Task: estimate the CHGNet 0.3.0+D3(BJ) (machine-learned potential) result for HfZrSi2O8 [Pm].
Answer: V/N 10.8 Å³/atom

Q: What does PET-OMAD-S (machine-learned potential) give for triclinic TiSi2GeO8 [P-1, #2] (at 12 GPa)?
A: The V/N is 8.4 Å³/atom.

Q: What does PET-MAD-S 1.6 (machine-learned potential) give for rhombohedral InGa2AlSe6 [R3, #146] (+0.8% biaxial strain in the (0001) plane)?
A: The V/N is 22.5 Å³/atom.

As measured, KCl (Fm-3m) has a volume of 31.15 Å³/atom (diffraction).
Q: What does SevenNet-0 (machine-learned potential) give for rock salt muriate of potash [Fm-3m, #225]?
A: The V/N is 32.3 Å³/atom.